First-principles data

formula, space group, system, functional, remark, result, measured
La4As2TeS, Imma, "(110) surface plane, 15.3 Å film", PBEsol, -, electron work function 2.94 eV, -
TiMo3Te8, Pmm2, "I_Te (site 3 of 4), 1 in 16", r²SCAN+rVV10, -, mean density of states in a window of roughly ±0.4 eV centred on EF 0.346 states/eV per atom, -
AgCNS, C2/c, -, HSEsol, -, calculated band-gap energy 3.39 eV, "AgCNS (C2/c): band gap 3.4 eV (powder, nanostructure, diffuse reflectance)"
Pd2GeO6, -, "v_O^× (next to 3 Pd) in a sheet, 27-atom cell, from the pure elements", LAK, doubtful: it includes the strain energy of another functional's geometry, defect formation energy 1.59 eV, -
AuNiSb, F-43m, "v_Au^×, 24-atom cell", SCAN+rVV10, -, mean density of states in a window of roughly ±0.4 eV centred on EF 0.572 states/eV per atom, -
MnNi2Zn, Fm-3m, "(110) surface plane, 4.0 Å film", PBEsol+SOC, doubtful: it includes the strain energy of another functional's geometry, γ_surf 1.92 J/m^2, -
Ti5Ru4Zn, P4/mmm, "Zn_Ti^× (site 3 of 3), 40-atom cell, from the pure elements", HSE06, doubtful: it includes the strain energy of another functional's geometry, defect formation energy 0.96 eV, -
Sr2CrN3, P-1, "(001) surface plane, 12.1 Å film", r²SCAN+rVV10, -, γ_surf 1.12 J/m^2, -
rutile VO2, P42/mnm, "Ti_V, 1 in 8", r2SCAN, -, energy of substitution -1.89 eV, -
Ir4Cu3Pd, C222, -, PET-OMat-S (machine-learned potential), -, S-wave velocity of the polycrystalline material 2.372 km/s; Debye temperature ΘD from the average sound velocity 330.9 K, -
AlB2, P6/mmm, -, HISS, -, calculated band-gap energy 0.00 eV, -
MgSc3Ni2, P4/mmm, "(110) surface, 8.9 Å film", r²SCAN+rVV10, -, γ_surf 1.41 J/m^2, -
Sn2Se3, R-3c, "(0001) surface plane, 9.7 Å film", HSE06, -, calculated band-gap energy 0.00 eV, -
LiCaCoH6, F-43m, "(110) surface, 9.4 Å film", vdW-DF-C09, -, IP 4.64 eV, -
ZrBrCl, R3m, -, r²SCAN+D3(BJ), -, harmonic average of the effective mass of holes over crystal directions 0.663 m0, -
Mg2ZrO4, I41/amd, "F_O, 1 in 16", r2SCAN, -, unit-cell parameter a 6.133 Å; lattice parameter c 8.676 Å; avg. dopant–NN distance (4 neighbors) 2.215 Å; change in cell volume per atom 1.421 %, -
CoB, Cmcm, -, SCAN, -, mean density of states in a window of roughly ±0.4 eV centred on EF 0.393 states/eV per atom, -
MgMn2F6, R-3, "(0001) surface plane, 15.2 Å film", r²SCAN+rVV10, doubtful: the cell's symmetry or starting geometry may have kept it from a lower structure, EA 3.95 eV, -
Mg2C3, Pnnm, "Fe_Mg, 1 in 16", LDA, -, net magnetic moment of the simulation cell (spin only) 4 μ_B; highest spin magnetic moment among all atomic sites 3.082 μ_B, -
HfTi3Mn2, P4/mmm, "(101) surface, 8.6 Å film", PET-OMat-S (machine-learned potential), -, γ_surf 1.87 J/m^2, -
eta-UO3, -, "(100) surface plane, 10.4 Å film", MACE-MPA-0 (machine-learned potential), -, γ_surf 0.65 J/m^2, -
Ti2WNi, P4/mmm, "(110) surface plane, 6.6 Å film", LDA, -, electron work function 4.29 eV, -
Ni4AgPdSn8, C2/m, -, HSE06, -, calculated band-gap energy 0.00 eV, -
PH4Br, P4/nmm, "sheet, 3 layers", PBEsol+D3(BJ), -, EA 2.63 eV, -
Bi2Ge2O7, C2/m, "(110) surface plane, 11.3 Å film", HSE12, -, calculated Eg (direct) 3.825 eV, -
Ni2TeSe3, R-3m, "2D sheet, 2 layers", HSE06+D3(BJ), -, electron work function 4.84 eV, -
BaSr2Zn, C2/m, "In substituting for Zn, 1 in 8", vdW-DF2, doubtful: it includes the strain energy of another functional's geometry, energy of substitution -0.16 eV, -
YZn2Ga2, I4/mmm, -, LDA, doubtful: it includes the strain energy of another functional's geometry, formation enthalpy -0.46 eV per atom, -
Rb3BiF6, R3, "neutral O interstitial, 30-atom cell", r2SCAN, -, maximum change in position of a host atom 1.404 Å, -
beta-YF3-type GdF3, -, "(010) surface plane, 10.4 Å film", PBEsol, -, calculated band-gap energy 4.40 eV, GdF3 (Pnma): band gap 11.0 eV (film)
Ag7Au2Cu6, R3, -, BLYP, doubtful: it includes the strain energy of another functional's geometry, mixing energy relative to Au3Cu2 and Ag3Cu2 in the P-3m1 structure -13.28 meV/atom, -
CuZnCr4S8, I-4m2, "Cu_i^×, 28-atom cell, from the pure elements", SevenNet-l3i5 (machine-learned potential), -, defect formation energy 0.80 eV, -